compound  symmetry  system  method  remark  result  measured
CaGaAlS$_{4}$  P4/nbm, no. 125  -  PBEsol  -  E$_{form}$ -1.29 eV per atom  -
Li$_{2}$CdSiSe$_{4}$  I-4, no. 82  -  PET-OMat-S+D3(BJ) (machine-learned potential)  -  elastic stiffness constant C$_{44}$ 21.81 GPa; Poisson's ratio ν$_{H}$ in the Hill approximation 0.328; longitudinal sound speed in the polycrystalline material 3.762 km s⁻¹; polycrystalline transverse sound velocity 1.905 km s⁻¹; θ$_{D}$ from the mean sound velocity 221.9 K  -
ScZrRuPt  F-43m, no. 216  biaxial ε$_{∥}$ = -1%, (001) plane  r2SCAN  without LO-TO splitting  top zone-centre optical mode 250 1/cm  -
ZnSiPSb  Cc  +1.5% biaxial strain in the (001) plane  r2SCAN  doubtful  one-third of the trace of the high-frequency dielectric tensor 12.31; long-wavelength index of refraction (isotropic average) 3.509  -
layered LiMoO2  R-3m  at 6 GPa  revTPSS  -  cell volume per atom 8.7 Å³/atom  -
Cs$_{2}$TiBr$_{5}$I  I4mm, no. 107  -  r²SCANh+SOC  -  cell volume per atom 36.8 Å³/atom  -
VNb  Fd-3m, no. 227  constrained to the TaNb lattice  AM05  -  min. optical phonon freq. at Γ (imag. as negative) 125.5 1/cm  -
TaNiSi4  R-3m  -  r²SCAN+rVV10  -  near-Fermi-level density of states (DOS, window half-width ≈ 0.2 eV) 0.410 states/eV per atom  -
rock-salt yttrium mononitride  Fm-3m, no. 225  biaxial ε$_{∥}$ = +1%, (001) plane  HSE06  -  calculated min. direct gap 1.547 eV; energy relative to the unstrained structure 3.291 meV/atom; average in-plane normal stress (+ tensile, − compressive) 3.535 GPa  unstrained YN (Fm-3m): smallest direct gap 1.45 eV (powder, optical absorption edge)
Mg$_{3}$Hf$_{4}$Zr$_{2}$  P-1, no. 2  P = 4 GPa  r2SCAN  without LO-TO splitting  top zone-centre optical mode 270 1/cm  -
Cu$_{2}$ZnSnS$_{2}$Se$_{2}$  C2, no. 5  -  PBEsol  -  bulk modulus B$_{0}$ 73 GPa  -
Ru$_{6}$GeSi$_{2}$  P-6, no. 174  -  rSCAN  -  E$_{form}$ -0.21 eV per atom  -